Simulation summary

Compound, Space group, Case, Theory, Result, experiment
pyrite-type SnO2, -, -, r²SCANh, formation energy -1.76 eV/atom, "SnO2 (tetragonal, P42/mnm): formation enthalpy = -577.6 kJ/mol (298.15 K)"
(0 1 1)-oriented orthorhombic NiGe surface, Pnma, -, RPBE, RPBE ΔE_ads(*H) 0.01 eV; RPBE ΔE_ads(*S) -0.60 eV; difference in energy of adsorption (H minus S) at the GGA-RPBE level 0.60 eV, -
Lu2TiO5, Cmcm, -, HSE06, calculated minimum direct energy gap 4.87 eV, -
Nb4Ga2C, Fd-3m, -, r2SCAN, volume 15.2 Å³/atom, -
Ba2PbB6O12, R-3c, -, HSE06, calculated minimum direct energy gap 5.58 eV, -
zircon-type HfSiO4, -, NSP calculation, r2SCAN, volume 10.8 Å³/atom, HfSiO4 (I41/amd): volume = 10.73 Å³/atom (diffraction)
polar orthorhombic ZrO2, -, -, "derived from HSE06, and from the study of self-trapping (r²SCAN, with the carrier's self-interaction removed), with any spin-orbit correction", "calculated energy gap, corrected for any spin-orbit coupling, minus the depth of the self-trapped electron state below the CBM 4.52 eV", -
SbTeSe4, P2/m, -, r²SCAN+D4, shear modulus 14 GPa; Young's modulus 37 GPa, -
ThCoSi2, Cmcm, -, r2SCAN, bulk modulus B 148 GPa, -
La8NbV7O32, P1, -, HSE06, ρ_calc 5.11 g cm⁻³; E_hull (compound itself excluded from the hull) 38 meV per atom, -
LaCuW2O8, P-1, -, r2SCAN, formation energy -2.47 eV/atom, -
GeSi2O6, C2, -, a fit to the RPA's screening (on r²SCAN's bands), inverse screening radius 1.39 Å⁻¹, -
Mg32Pt16ZnSn15, Fmm2, -, r2SCAN, ρ_calc 7.69 g cm⁻³; E_hull (compound itself excluded from the hull) 12 meV per atom; E_coh 3.67 eV/atom; total DOS at the Fermi energy 0.15 per eV per atom, -
Sc11Ga20CrO48, P1, -, r2SCAN, bulk modulus B 157 GPa, -
Cu4Si, I4/m, interstitial He, r2SCAN, binding energy (BE) of one additional He atom -3.85 eV; excess volume of the cell with one added He atom over the pristine cell 13.2 Å³; difference in total cell magnetic moment (with minus without one interstitial He atom) 0.00 μ_B, -
Ti6Co7Al16, Fm-3m, -, r2SCAN, net magnetization 0.13 μ_B/atom, -
CaPdSn, Pnma, "neutral Sn vacancy, Sn-rich", r2SCAN, E_form 2.17 eV, -
CdGa4Sb4Se, Imm2, -, HSE06+D3, formation energy -0.26 eV/atom, -
(1 0 1)-oriented V5Si4 surface, P4_12_12, -, PBEsol, surface energy σ 2.30 J/m2, -
Mo13O33, P1, -, r²SCAN+U, volume 13.4 Å³/atom, -
(01-13)-oriented TiV3C2As2 surface, P3m1, -, PBEsol, surface energy σ 2.03 J/m2, -
Sc5GeTe5, C2/m, (20-1) surface, r²SCAN+rVV10, surface energy σ 0.65 J/m2, -
SmBiOS2, P4/nmm, -, r²SCAN+rVV10, ρ_calc 6.71 g cm⁻³; E_hull (compound itself excluded from the hull) 29 meV per atom, -
Ag2MgSiSe4, I-4, -, r²SCAN+rVV10, net magnetization 0.00 μ_B/atom, -
(0 1 1)-oriented Ta2NbPd3 surface, Pmma, -, r2SCAN, vacuum work function 4.63 eV, -
(10-12)-oriented Ti2GaN surface, P6_3/mmc, -, r²SCAN+rVV10, surface energy σ 2.41 J/m2, -
BaSrLaBiO6, P-1, -, HSE06, calculated minimum direct energy gap 3.79 eV, -
Ti2WIn, Fm-3m, -, r²SCAN+rVV10, shear modulus 54 GPa; Young's modulus 147 GPa, -
ZnIn2SnO6, Ibca, "gap: HSE06, wavelength: 589, thickness: 500", r2SCAN, calculated EP at the smallest direct gap 0.00 eV, -
Y3CoAl3, C2/m, -, r2SCAN, ρ_calc 4.34 g cm⁻³; E_hull (compound itself excluded from the hull) 37 meV per atom; E_coh 4.38 eV/atom; total DOS at the Fermi energy 0.65 per eV per atom, -
K3Cu3As2, R-3m, -, HSE06, calculated minimum direct energy gap 2.06 eV, -
RaSr7Al12O24Se2, R3m, -, r2SCAN, net magnetization 0.00 μ_B/atom, -